{"compound": "BaB2PbO6", "space_group": "R-3", "method": "MACE-MPA-0 (machine-learned potential)", "B_0 [GPa]": 83}
{"compound": "rock-salt tin selenide", "system": "-1.5% uniaxial strain along [111]", "method": "Hartree-Fock+SOC", "V/N [A^3/atom]": 31.1, "experiment": "unstrained SnSe (Fm-3m): volume = 27.27 Å³/atom (diffraction)"}
{"compound": "Al3P2Sb", "space_group": "Imm2", "method": "r²SCAN", "calculated minimum direct band gap [eV]": 0.978}
{"compound": "rock-salt zirconium nitride", "system": "+6.75% shear strain between [001] and [110]", "method": "HSE", "remark": "doubtful", "energy difference ΔE with respect to the unstrained lattice [meV per atom]": 20.91}
{"compound": "Ti3Mo3PdAl", "space_group": "R3", "method": "GGA-PBEsol", "stiffness matrix element C33 [GPa]": 281.3, "stiffness matrix element C44 [GPa]": 98.89, "Hill-averaged Poisson ratio": 0.306, "isotropic aggregate V_P [km/s]": 6.271, "transverse elastic wave velocity in the polycrystal [km/s]": 3.314, "Debye temperature from elastic wave velocities [K]": 444.7}
{"compound": "beryllium telluride", "space_group": "P42/mnm", "system": "-1% uniaxial strain along [110]", "method": "MVS", "calculated minimum direct band gap [eV]": 2.893, "experiment": "unstrained BeTe (zinc blende, F-43m): smallest direct gap = 4.1 eV (300 K, optical reflection)"}
{"compound": "Li2Ga2S2TeSe", "space_group": "C2", "method": "GGA-PBEsol", "direction-averaged hole mass m_h (harmonic mean) [mₑ]": 0.501, "VRH shear modulus G [GPa]": 18.55, "VRH-averaged elastic modulus E [GPa]": 48.03, "highest phonon frequency at q = 0 for the cell used in the calculation [cm^-1]": 357.9, "mixing energy relative to LiGaSTe and LiGaSSe in the I212121 structure [meV per atom]": 2.557, "Hill-averaged Poisson ratio": 0.295}
{"compound": "TiNiCuAl", "space_group": "F-43m", "method": "PET-OMAD-S (machine-learned potential)", "V/N [A^3/atom]": 12.8}
{"compound": "IrV", "space_group": "C2/m", "method": "r²SCAN", "length of lattice vector a [Å]": 3.874, "b-axis length [Å]": 3.872, "cell parameter along the c axis [Å]": 3.638, "mass density [g/cc]": 14.80, "mean nearest-neighbour distance [Å]": 2.656, "mean Ir–neighbor distance (12 nearest neighbors) [Å]": 2.684}
{"compound": "In3Hg3As2PSe3", "space_group": "Cm", "method": "HISS+SOC", "calculated E_gap [eV]": 0.60}
{"compound": "SnSi3O8", "space_group": "Cmmm", "method": "r²SCAN", "Debye temperature from elastic wave velocities [K]": 928.1}
{"compound": "Sr4Te2BrCl3", "space_group": "Cm", "method": "r²SCAN", "low-frequency dielectric constant": 8.8}
{"compound": "LaAg2GaS4", "space_group": "I-4", "method": "HSE12s", "m_e* [mₑ]": 0.32}
{"compound": "Zn3MgHg2S6", "space_group": "Cm", "method": "HSE", "V/N [A^3/atom]": 22.3}
{"compound": "NbTiC", "space_group": "R3m", "method": "LDA", "formation enthalpy [eV atom⁻¹]": -0.60}
{"compound": "SnK2Cl2I4", "space_group": "C2/m", "method": "GGA-PBEsol", "formation enthalpy [eV atom⁻¹]": -1.19}
{"compound": "Au2ScMg", "space_group": "P63/mmc", "method": "r²SCAN", "formation enthalpy [eV atom⁻¹]": -0.74}
{"compound": "Al2Mg6Sr", "space_group": "P4/mmm", "method": "PET-OMat-S (machine-learned potential)", "formation enthalpy [eV atom⁻¹]": -0.07}
{"compound": "Li5NBr2", "space_group": "Immm", "method": "HSE", "calculated E_gap [eV]": 3.37}
{"compound": "VLi3Te4", "space_group": "P-43m", "method": "GGA-PBEsol", "V/N [A^3/atom]": 33.8}
{"compound": "Si5C", "space_group": "P3m1", "method": "SCAN+rVV10", "V/N [A^3/atom]": 16.6}
{"compound": "CoTe5", "space_group": "P2/m", "system": "at 2 GPa", "method": "PET-OMat-S (machine-learned potential)", "remark": "doubtful", "V/N [A^3/atom]": 27.8}
{"compound": "PtNi3Ge2", "space_group": "P4mm", "method": "HISS", "calculated E_gap [eV]": 0.00}
{"compound": "barium orthogermanate", "space_group": "Ama2", "method": "r2SCAN+D3(BJ)-ATM", "remark": "without LO-TO splitting", "top zone-centre optical mode [cm^-1]": 745}
{"compound": "InAl2BP4", "space_group": "R3m", "method": "GGA-PBEsol", "V/N [A^3/atom]": 19.3}
{"compound": "In2Br5Cl", "space_group": "P1", "method": "r2SCAN+D3(BJ)", "remark": "doubtful", "direction-averaged hole mass m_h (harmonic mean) [mₑ]": 1.644}
{"compound": "BiCdCaK2Sb", "space_group": "I212121", "method": "HISS", "VRH shear modulus G [GPa]": 12.99, "VRH-averaged elastic modulus E [GPa]": 32.44, "highest phonon frequency at q = 0 for the cell used in the calculation [cm^-1]": 207.7, "mixing energy relative to K2CaCdSb2 and K2CaCdBi2 in the P-4m2 structure [meV per atom]": 1.152, "Hill-averaged Poisson ratio": 0.249, "isotropic aggregate V_P [km/s]": 2.994}
{"compound": "PbAlBHfSe6", "space_group": "R3", "method": "GGA-PBEsol", "remark": "doubtful", "low-frequency dielectric constant": 22.9}
{"compound": "ScAsS4", "space_group": "P-1", "method": "vdW-DF3-opt1", "formation enthalpy [eV atom⁻¹]": -0.88}
{"compound": "Sc6AsP2Se3", "space_group": "C2/m", "method": "GGA-PBEsol", "V/N [A^3/atom]": 19.1}
{"compound": "Pt2Zn2Si", "space_group": "P-3m1", "method": "GGA-PBEsol", "wavenumber of the lowest-lying optical phonon at the Brillouin zone centre (negative if imaginary) [cm^-1]": 111.1, "ab-plane electron-phonon resistivity at room temperature [micro-ohm cm]": 10.95, "300 K lattice-scattering resistivity along c [micro-ohm cm]": 19.79, "total EPC strength λ": 0.424, "electronic MFP λ_e (T = 300 K) [nm]": 8.967}
{"compound": "RuRhAl2", "space_group": "P4/mmm", "method": "GGA-PBEsol", "B_0 [GPa]": 218}